DFT results

crystal; symmetry; case; method; remark; result; experiment
V3Se2Te4; P3m1, #156; lattice fixed to that of Mo3Se2Te4; r2SCAN+D3(BJ); -; magnetic moment per atom 0.34 μ_B/atom; -
Tl2NaKCl8; I-4, #82; -; DFT (PBEsol); -; CBM effective mass 0.52 m_0; -
PbCu7; I4/mmm, #139; lattice fixed to that of Fe7Pb; EAM (force field); -; bulk modulus K 137 GPa; -
Y3Se2S2; C2/m, #12; -; DFT (r2SCAN); -; formation energy per atom -2.24 eV per atom; -
AlIn5Sb6; P3m1, #156; -; DFT (PBEsol); -; calculated electronic band gap 0.00 eV; -
Sc3AsS3; P21/m; -; PET-MAD-S 1.6 (machine-learned potential); -; mean atomic volume 20.7 Å³/atom; -
SnAg2BeTe4; Ama2, #40; -; DFT (PBEsol); -; formation energy per atom -0.10 eV per atom; -
rubidium germanium chloride; R-3, #148; -; mBEEF; doubtful: it includes the strain energy of another functional's geometry; formation energy per atom -1.48 eV per atom; -
SnCu2GeO6; Pmm2, #25; (001) plane strained biaxially by -1.5%, remaining dimensions unchanged; rev-vdW-DF2; -; calculated electronic band gap 0.00 eV; -
Mo8Ta; I4/mmm, #139; -; SevenNet-0 (machine-learned potential); without LO-TO splitting; top zone-centre optical mode 198 cm⁻¹; -
IrPtBa2Sb2; P-6m2, #187; -; HSEsol; -; density of electronic states g(E) within roughly 0.2 eV on either side of the Fermi level 0.602 states/eV per atom; -
Ga2In; I4/mmm, #139; +1% [100] uniaxial strain; DFT (r2SCAN); doubtful: the k-mesh, or the interpolation on it, may be too coarse; "density of electronic states g(E) within roughly 0.2 eV on either side of the Fermi level 0.354 states/eV per atom; mean Fermi velocity ⟨v_F⟩ 12.35 10⁵ m/s; total energy per atom referenced to zero strain 0.486 meV atom⁻¹; uniaxial stress (tension positive) 0.677 GPa"; -
Ni2La2O5; Pbam, #55; -; DFT (r2SCAN); -; "mass density 7.340 g/cm3; mean nearest-neighbour distance 2.006 Å; a 5.383 Å; b-axis length 10.55 Å; lattice constant c 3.784 Å; mean Ni-site bond distance (CN = 4) 1.894 Å"; -
SrWO4; P2/c; +3% uniaxial strain along [001], other dimensions held; DFT (PBEsol); -; calculated direct band gap 3.266 eV; -
ReMo4S9Te; Cm, #8; (001)-plane biaxial strain: -0.8%; HSE03; -; calculated electronic band gap 0.00 eV; -
rhombohedral aluminum carbide; R-3m, #166; -; SevenNet-0 (machine-learned potential); -; bulk modulus K 158 GPa; bulk modulus = 233 GPa
tetragonal molybdenum monoboride; -; +3% [001] uniaxial strain; DFT (PBEsol); -; mean atomic volume 10.3 Å³/atom; unstrained MoB (I41/amd): volume = 10.23 Å³/atom (diffraction)
YCr2Ge2; I4/mmm; -; DFT (r2SCAN); -; "density of electronic states g(E) within roughly 0.2 eV on either side of the Fermi level 0.391 states/eV per atom; maximum atom-resolved spin moment 3.409 Bohr magnetons"; -
Sc2MgGeN4; I-42m, #121; -1.5% axial strain along [100] at fixed cross-section; DFT (r2SCAN); -; calculated direct band gap 3.530 eV; -
Cd3Au2Ca2; C2/m, #12; -; DFT (PBEsol); -; density of electronic states g(E) within roughly 0.2 eV on either side of the Fermi level 0.430 states/eV per atom; -
AlAu2; P6_3/mmc, #194; -; SCAN; -; calculated electronic band gap 0.00 eV; AlAu2 (phase not stated): band gap = 0 eV (metallic, no gap)
Ti4MgCaO10; Amm2, #38; -0.5% [001] uniaxial strain; hybrid DFT (HSE06); -; calculated electronic band gap 4.66 eV; -
Pd4Ag5; Immm; +3% biaxial strain in the (100) plane, other dimensions held; DFT (r2SCAN); -; "mean nearest-neighbour distance 2.849 Å; minimum distance from Ag to its nearest neighbors 2.850 Å; longest Ag–neighbour distance in the first coordination sphere 2.999 Å"; -
Na3BrI2; P1; P1 order with 50% unlike pairs; DFT (PBEsol); -; mean atomic volume 40.5 Å³/atom; -
Al6Cu2Nb; Fmmm, #69; -; MACE-MPA-0 (machine-learned potential); -; mean atomic volume 15.0 Å³/atom; -
SnAlMn; P4/nmm, #129; moments aligned in the same direction; DFT (PBEsol); -; "maximum atom-resolved spin moment 2.009 Bohr magnetons; density of electronic states g(E) within roughly 0.4 eV on either side of the Fermi level 0.626 states/eV per atom; spin polarization ratio near the Fermi energy -27.70 %"; -
beta-tin; I4_1/amd, #141; sheared by +4.5% between the [110] and [001] axes; optB86b-vdW; -; "density of electronic states g(E) within roughly 0.2 eV on either side of the Fermi level 0.492 states/eV per atom; mean Fermi velocity ⟨v_F⟩ 12.36 10⁵ m/s; total energy per atom referenced to zero strain 2.947 meV atom⁻¹; shear stress 0.852 GPa"; -
CrMn2Ir3; Amm2; -; DFT (r2SCAN); doubtful: a missing or small moment may come from starting with too little spin, or none; density of electronic states g(E) within roughly 0.2 eV on either side of the Fermi level 0.816 states/eV per atom; -
InPdZrLi; P-43m, #215; -; MACE-MPA-0 (machine-learned potential); -; lowest q = 0 optical phonon frequency ν_opt (minus sign if imaginary) 49.78 cm⁻¹; -
1T-hafnium diselenide; P-3m1, #164; +3% [0001] uniaxial strain; rev-vdW-DF2; -; calculated electronic band gap 0.33 eV; HfSe2 (P-3m1): band gap = 1.13 eV (n-type)
Zr5SSe9; P3m1, #156; -; rVV10; -; mean atomic volume 25.7 Å³/atom; -
Hg5Cd3O8; P1, #1; external pressure of 8 GPa; rev-vdW-DF2; -; CBM effective mass 2.50 m_0; -